Calculated properties

tetragonal BaPbMo<sub>2</sub>O<sub>8</sub> (#82) / HSE / heat of formation: -2.22 eV atom⁻¹
orthorhombic SrPdFeAs<sub>2</sub> (#22) / MS-B86bl (remark: doubtful: it includes the strain energy of another functional's geometry) / heat of formation: -0.65 eV atom⁻¹
Zn3PbTe4 (Pm-3m) / TM / heat of formation: -0.10 eV atom⁻¹
Hf4Ru2NiGa (R-3m) / GGA-PBEsol / heat of formation: -0.49 eV atom⁻¹
Sc2FeTl4Sn2 (I4/mmm) / TM (remark: doubtful: the cell isn't fully relaxed) / heat of formation: -0.04 eV atom⁻¹
tetragonal CdAl<sub>2</sub>O<sub>4</sub> (#111) / PBEsol+D3 (remark: doubtful: it includes the strain energy of another functional's geometry) / heat of formation: -2.37 eV atom⁻¹; vs expt.: CdAl2O4 (phase not stated): formation enthalpy -458.8 kcal/mol, or -2.842 eV/atom (298 K)
VFeCoRh (Pmmm) / GGA-PBEsol / heat of formation: -0.23 eV atom⁻¹
trigonal PtCu<sub>5</sub>In<sub>4</sub> (#156) / MACE-MPA-0 (machine-learned potential) / heat of formation: 0.19 eV atom⁻¹
hexagonal Zr<sub>6</sub>SiAs<sub>2</sub> (#189) / BEEF-vdW / heat of formation: -0.86 eV atom⁻¹
3R β-CuCNS (R3m) / SCAN / heat of formation: 0.12 eV atom⁻¹
Hf2Zn3Al3 (Pmmm) / GGA-PBEsol / heat of formation: -0.38 eV atom⁻¹; vs expt.: Hf2Zn3Al3 (alloy, Pm-3m): formation enthalpy -360.8 kJ/mol (300 K, direct drop calorimetry)
orthorhombic In<sub>4</sub>AlN<sub>3</sub>Sb<sub>2</sub> (#44) / HSE / heat of formation: 0.02 eV atom⁻¹
trigonal Ba<sub>2</sub>CN<sub>2</sub>H<sub>2</sub> (#164) / HSE / heat of formation: -0.75 eV atom⁻¹
H4MnP3NS6 (R3) / r²SCAN / heat of formation: -0.42 eV atom⁻¹
hexagonal LiB (#194) / MACE-MPA-0 (machine-learned potential) / heat of formation: -0.17 eV atom⁻¹
orthorhombic YTaN<sub>2</sub>O (#69) / LDA (remark: doubtful: it includes the strain energy of another functional's geometry) / heat of formation: -2.26 eV atom⁻¹
AgAu (Pmma) / GGA-PBEsol / heat of formation: -0.05 eV atom⁻¹; vs expt.: Ag0.5Au0.5 (alloy, Fm-3m): formation enthalpy -0.95 kcal/mol (solid solution)
cubic Li<sub>3</sub>MgO (#221) / GGA-PBEsol / heat of formation: -0.82 eV atom⁻¹
Rb4ZnCdPbSn (Cm) / HSE / heat of formation: -0.18 eV atom⁻¹
tetragonal CaCoCuSi<sub>2</sub> (#119) / GGA-PBEsol / heat of formation: -0.50 eV atom⁻¹
hexagonal Hf<sub>5</sub>AlC<sub>2</sub> (#187) / HSE (remark: doubtful: it includes the strain energy of another functional's geometry) / heat of formation: -0.70 eV atom⁻¹
orthorhombic Mg<sub>6</sub>RhPt<sub>5</sub> (#65) / BEEF-vdW / heat of formation: -0.81 eV atom⁻¹
tetragonal NbRu<sub>2</sub>Al<sub>3</sub> (#123) / PET-OMat-S (machine-learned potential) / heat of formation: -0.54 eV atom⁻¹
monoclinic K<sub>2</sub>AcBiTe<sub>4</sub> (#10) / HSE / heat of formation: -1.19 eV atom⁻¹